DFT-r2SCAN gives NaMn(SeO₄)₂ in No. 12 a magnetization M of 0.00 Bohr magnetons per atom.
DFT-r2SCAN gives VMoO₂ in No. 166 a volume of 11.2 A^3/atom.
DFT-r2SCAN gives the (10-14) surface of Th2CN in R-3m a specific surface energy of 1.00 J/m².
DFT-r2SCAN predicts that thallium antimony telluride (TlSbTe₂) in No. 166 has an E_form of -0.25 eV atom⁻¹.
DFT-HSE06 predicts that PrTi₆Sb₇O₂₄ in No. 1 (remark: 4f levels left out) has a calculated band gap including spin-orbit coupling of 3.50 eV.
a hydrogen-like model (on r²SCAN+rVV10's band mass) predicts that Na on Mg's site in MgSnAsP in I212121 (remark: a hydrogen-like estimate) has an acceptor level above the VBM of 0.04 eV and an ionization energy of the deepest defect level, measured from the nearer band edge of 0.04 eV.
DFT-r2SCAN gives LiPdGa₂ in No. 225 a bulk elastic modulus of 100 GPa.
DFT-r2SCAN gives a (110)-oriented Ca₇Ga₃N₂ surface in No. 65 a vacuum work function of 2.91 eV.
DFT-r2SCAN gives O in dilute solid solution in Ta₂V₃C₄ in No. 12 a solution energy of O on the C site of -3.37 eV, a heat of solution of oxygen on the carbon sublattice at the solubility limit of 0.79 eV and a relaxation volume of O on the C site of 1.2 Å3.
a hybrid's calculation of manganese's light (HSE06 ΔSCF on r²SCAN+U's structure, scaled to measurement) predicts that Mg2CdZnS4 in I-42m has a luminescence energy of divalent manganese of 2.159 eV.
r²SCAN+rVV10 gives calcium thiocyanate (Ca(SCN)₂) in No. 15 an E_form of -0.54 eV atom⁻¹.
r²SCAN+rVV10 gives a neutral vacancy on the zirconium sublattice (VZr) in Ga₂ZrCl₆ in No. 14 a vacancy-induced change in total magnetic moment of 0.00 Bohr magnetons.
DFT-r2SCAN predicts that Pr₂Ti₃O₈I₂ in No. 60 (remark: 4f moments left out) has a magnetization M of 0.00 Bohr magnetons per atom.
DFT-r2SCAN gives the (411) surface of La3Au3Bi4 in I-43d (remark: may be polar) a specific surface energy of 0.88 J/m².
DFT-HSE06 predicts that Cu₂Cr₃TaS₈ in No. 166 has a calculated smallest direct band-gap energy Eg,dir of 0.51 eV.
DFT-r2SCAN gives YGa6 in P4/nbm an average vacancy-set energy of 0.47 eV.
DFT-r2SCAN gives a (001)-oriented MgHf₄N₅ surface in No. 87 an adsorption energy of intact H₂O (r²SCAN) of -0.69 eV.
r²SCAN, without spin-orbit coupling, over all directions gives Sr₃B₂S₆ in No. 15 a conduction-band effective mass of 1.83 m₀.
When MgAlO(PO4) (α, monoclinic) is measured, the density is 2.71 g/cm³ (calculated from X-ray cell). DFT-r2SCAN predicts that MgAlO(PO₄) in No. 58 has a ρ_calc of 2.94 g cm⁻³, an E_hull (compound itself excluded from the hull) of 107 meV atom⁻¹ and an E_coh per atom of 5.71 eV atom⁻¹.
r²SCANh gives Y3InO6 in R-3 an E_form of -3.38 eV atom⁻¹.
HSE06+D3 gives Ag₂GaAlSe₄ in No. 82 a calculated band gap of 1.98 eV.
When Cs2AgBiCl6 (Fm-3m) is measured, the volume is 31.43 Å³/atom (293 K, diffraction). optB86b-vdW gives cesium silver bismuth chloride double perovskite in No. 225 a volume of 31.0 A^3/atom.
r²SCAN+U gives Lu₂₄Cu₇TiO₄₈ in No. 1 a bulk elastic modulus of 160 GPa.
r²SCANh predicts that PbMg7Cd4Zn4S16 in I-4 has a magnetization M of 0.00 Bohr magnetons per atom.
DFT-r2SCAN predicts that the (201) surface of Ce2Ru3Ir3B4 in P2/m has a specific surface energy of 2.49 J/m².
r²SCAN+U gives a neutral vacancy on the oxygen sublattice (VO) in Lu₂MnTiO₆ in No. 14 a vacancy-induced change in total magnetic moment of 0.00 Bohr magnetons.
DFT-r2SCAN predicts that Sc32PtSb31 in Im-3m (no spin) has a ρ_calc of 5.96 g cm⁻³, an E_coh per atom of 4.01 eV atom⁻¹ and a DOS(EF) of 0.848 per eV per atom.
DFT-r2SCAN gives an interstitial helium atom (Heᵢ) in HgSn₃SbP in No. 11 a He binding energy (one added atom) of -0.63 eV, a relaxation volume Ω_rel of an interstitial helium atom of 12.6 Å3 and a ΔM_tot of the cell on adding one He atom of 0.00 Bohr magnetons.
r²SCAN+rVV10 predicts that HfNbN2 in P4/mmm has a magnetization M of 0.00 Bohr magnetons per atom.
DFT-r2SCAN predicts that MgIrIn₄ in No. 140 has a bulk elastic modulus of 78 GPa.
G0W0 from r²SCAN gives Ga₂TeSe₂ in No. 109 (start: r²SCAN) a lowest direct Eg^QP (G0W0 from r2SCAN) of 3.09 eV and a direct QP gap minus fundamental QP gap (G_0W_0 from r2SCAN) of 0.02 eV.
DFT-r2SCAN predicts that a (100)-oriented antiperovskite Ni₃CdN surface (nonmagnetic calculation) has a specific surface energy of 1.46 J/m².